KNa$_2$P (potassium sodium phosphide) in Pmmn, orthorhombic, (010) surface, 6.4 Å thick film | PBEsol+D3(BJ)-ATM | ionization energy: 2.7 eV
tetragonal Ru2Si3 in P-4c2 | WC (remark: doubtful: it includes the strain energy of another functional's geometry) | energy of formation: -0.6 eV/atom
intermetallic SrAuZnGa$_2$ in I$\bar{4}$m2, tetragonal, neutral gallium-site vacancy (V$_{\mathrm{Ga}}$), supercell of 25 atoms | r2SCAN+SOC | density of states within about 0.4 eV of the Fermi level: 0.422 states/eV per atom
KSbP$_2$O$_8$ in R$\bar{3}$, rhombohedral, substitutional arsenic impurity at the oxygen site (As$_{\mathrm{O}}$) (4-fold site), sublattice concentration 1/32 | r2SCAN+rVV10 | net spin moment of the cell: 1 μB | largest spin moment on one atom: 0.343 μB
(11$\bar{2}$0) ordered BaS$_{0.25}$Se$_{0.75}$ surface in R$\bar{3}$m, rhombohedral, 9.2 Å thick film | HSE06 hybrid DFT | computed smallest direct gap: 2.932 eV
Ru2Rh3Pt4 in C2/m, (100) surface, 5.5 Å film | r2SCAN meta-GGA | work function: 5.0 eV
CaAuAs (calcium gold arsenide) in P6$_3$mc, hexagonal, neutral gold-site vacancy (V$_{\mathrm{Au}}$), 24-atom cell, chemical potentials of the pure elements | DFT (PBEsol) (remark: doubtful) | defect formation energy: 0.7 eV
(001) ReO3-type calcium zirconium hexafluoride surface, 12.8 Å thick film | HSE06 hybrid DFT | ionization energy: 11.0 eV
In4AlP2Sb3 in C2, (100) surface, 19.5 Å film | r2SCAN meta-GGA | surface energy: 0.7 J/m2
intermetallic Ru$_2$CoPtAl$_4$ in Cmmm, orthorhombic, neutral ruthenium on the platinum site (Ru$_{\mathrm{Pt}}$), 32-atom cell, chemical potentials of the pure elements | BEEF-vdW (remark: doubtful: it includes the strain energy of another functional's geometry) | defect formation energy: 0.8 eV
Be3HgS4 in P-43m | HSE06 hybrid DFT | lattice constant a: 5.132 Å | density: 4.371 g/cm³ | mean distance to the nearest neighbour: 2.194 Å | mean distance from Hg to its 4 nearest neighbours: 2.451 Å
intermetallic Ta$_2$W$_3$Mo$_2$ in R$\bar{3}$m, rhombohedral | BLYP | density of states within about 0.2 eV of the Fermi level: 0.425 states/eV per atom
rock salt zirconium(III) nitride | DFT (PBEsol) | density of states within about 0.4 eV of the Fermi level: 0.323 states/eV per atom
intermetallic CaYSn$_2$ in P4/mmm, tetragonal, substitutional lanthanum impurity at the yttrium site (La$_{\mathrm{Y}}$), 10% La substitution | PBEsol+D3(BJ) | density of states within about 0.4 eV of the Fermi level: 0.580 states/eV per atom
Al$_6$C$_3$N$_2$ in R$\bar{3}$m, rhombohedral, substitutional gallium impurity at the aluminum site (Ga$_{\mathrm{Al}}$) (next to 3 C), sublattice concentration 1/24 | r2SCAN meta-GGA | lattice constant a: 3.257 Å | lattice constant c: 40.34 Å | mean distance from the doped site to its 3 nearest neighbours: 1.933 Å | change in volume per atom: 0.240 %
C15 LaPt$_2$, substitutional gold impurity at the platinum site (Au$_{\mathrm{Pt}}$), sublattice concentration 1/16 | r2SCAN meta-GGA | lattice constant a: 7.840 Å | mean distance from the doped site to its 6 nearest neighbours: 2.784 Å | change in volume per atom: 0.810 %
stishovite (SiO2) in P42/mnm, (110) surface, 8.9 Å film | MVS | computed smallest direct gap: 4.909 eV; vs experiment: bulk SiO2 (P42/mnm): optical gap 8.75 eV (single crystal, 290 K, optical absorption threshold)
ZnCd$_5$Se$_3$S$_3$ in Pm, monoclinic | r2SCAN meta-GGA | computed band gap: 1.3 eV
(100) CaCu$_2$GeS$_4$ surface in I$\bar{4}$2m, tetragonal, 8.7 Å thick film | r2SCAN meta-GGA | electron affinity: 3.7 eV
Ti$_3$Te$_4$ (titanium telluride) in C2/m, monoclinic, (110) surface, 7.1 Å thick film | HSE06 hybrid DFT | electron affinity: 4.5 eV
(10$\bar{1}$1) BaMg$_2$P$_2$O$_8$ surface in P$\bar{3}$, trigonal, 8.0 Å thick film | HISS | ionization energy: 8.1 eV
(110) intermetallic MgAgSn surface in I4/mmm, tetragonal, 9.0 Å thick film | N12 (remark: doubtful: it includes the strain energy of another functional's geometry) | surface energy: 0.7 J/m2
Ca$_4$Au$_8$SO$_{15}$ in P1, triclinic | r2SCAN meta-GGA | computed widest gap near the Fermi level: 1.787 eV | computed gap between filled and empty levels: 1.787 eV
Mg$_2$YBiO$_6$ (magnesium yttrium bismuth oxide) in R3, rhombohedral, substitutional tungsten impurity at the bismuth site (W$_{\mathrm{Bi}}$), sublattice concentration 1/4 | r2SCAN+rVV10 (remark: doubtful) | net spin moment of the cell: 0.482 μB | largest spin moment on one atom: 0.030 μB